## ordered InOI0.75Br0.25 (Cm)
r2SCAN+D3(BJ) results
volume: 23.1 A^3/atom

## SrPtCuZn (R3m), +0.8% uniaxial strain along [1-100]
HSE06 hybrid DFT results
volume: 22.0 A^3/atom

## WNi4 (I4/m), +2.4% uniaxial strain along [110]
PET-OMAD-S (machine-learned potential) results
volume: 11.4 A^3/atom
lab value: unstrained WNi4 (I4/m): volume = 11.67 Å³/atom (diffraction)

## La3Pb2Ga (P-3m1)
mBEEF results
volume: 30.5 A^3/atom

## ZrS2 (P63mc)
rev-vdW-DF2 results
volume: 22.8 A^3/atom

## double perovskite Cs2NaLuBr6
r2SCAN meta-GGA results
volume: 35.5 A^3/atom

## ordered Mg0.5Cd0.5SiSb1.5As0.5 (P1)
PET-OMAD-S (machine-learned potential) results
volume: 28.1 A^3/atom

## CsRb5Au4I2 (C2)
DFT (PBEsol) results
volume: 44.3 A^3/atom

## CuInS2 (R3m)
DFT (PBEsol) results
volume: 20.7 A^3/atom
lab value: CuInS2 (I-42d): volume = 21.04 Å³/atom (diffraction)

## Li1 Sc1 Se1 Te1 (P3m1)
r2SCAN meta-GGA results
volume: 25.6 A^3/atom

## CrNi3Zn2 intermetallic (P4/mmm)
r2SCAN+rVV10 results
volume: 11.2 A^3/atom

## gadolinium cobalt germanide GdCo2Ge2 (I4/mmm)
HSE06 hybrid DFT results
remark: not the ground state; doubtful: the cell isn't fully relaxed
volume: 16.3 A^3/atom

## Cs4 H4 S1 Se2 Te1 (Cm)
optPBE-vdW results
volume: 34.8 A^3/atom

## zirconium carbide Zr3C2 (P-3m1), +0.75% equibiaxial strain in (11-20)
DFT (PBEsol) results
volume: 15.4 A^3/atom

## ordered MgP0.5Sb1.5 (Cmc21)
DFT (PBEsol) results
volume: 30.6 A^3/atom

## Ir5Ni intermetallic (P4/mmm), -1% equibiaxial strain in (110)
BEEF-vdW results
volume: 13.9 A^3/atom

## Pd5Ag3 intermetallic (Cmmm)
PET-OMAD-S (machine-learned potential) results
volume: 15.3 A^3/atom

## titanium tantalum gallium carbide TiTaGaC (P-3m1), -1.5% equibiaxial strain in (0001)
MACE-MPA-0 (machine-learned potential) results
volume: 13.9 A^3/atom

## Ba4Zn intermetallic (I4/mmm)
r2SCAN meta-GGA results
volume: 52.5 A^3/atom

## ordered Zn0.5Cd0.5HOF (Pm)
r2SCAN+D3(BJ)-ATM results
volume: 10.1 A^3/atom

## burnt lime
PET-OMat-S+D3(BJ) (machine-learned potential) results
volume: 13.8 A^3/atom
lab value: volume = 13.95 Å³/atom (298 K, diffraction)

## BSb (P42/mnm)
DFT (PBEsol) results
volume: 18.8 A^3/atom

## PbGe2Te3 (Cm), +1% biaxial strain in the (001) plane
DFT (PBEsol) results
volume: 29.1 A^3/atom

## zinc-blende CdSe (F-43m), -2% biaxial strain in the (110) plane
r2SCAN-L results
volume: 28.7 A^3/atom
lab value: unstrained CdSe (P63mc): volume = 28.05 Å³/atom (diffraction)

## Zr3Ti3Te4 (Amm2)
r2SCAN+D3(BJ) results
volume: 23.6 A^3/atom

## M-type lutetium orthotantalate, -0.8% equibiaxial strain in (001)
DFT (PBEsol) results
volume: 11.6 A^3/atom
lab value: unstrained LuTaO4 (P2/c): volume = 11.92 Å³/atom (diffraction)

## cubic titanium(IV) carbide, +1% strain applied along the [111] axis
HISS results
volume: 9.9 A^3/atom
lab value: unstrained TiC (Fm-3m): volume = 10.13 Å³/atom (diffraction)

## Hf3Fe2Ni (P4/mmm)
HSE06 hybrid DFT results
volume: 15.6 A^3/atom

## hafnium nickel silicide HfNi2Si2 (Fmmm)
MS0 results
volume: 13.2 A^3/atom

## Ba2SrIn2O6 (C2/m)
DFT (PBEsol) results
volume: 18.6 A^3/atom

## lead iridium oxide Pb2IrO3 (Immm)
vdW-DF-cx results
volume: 15.5 A^3/atom

## La2C2P4ClF (Pm)
vdW-DF2 results
volume: 23.8 A^3/atom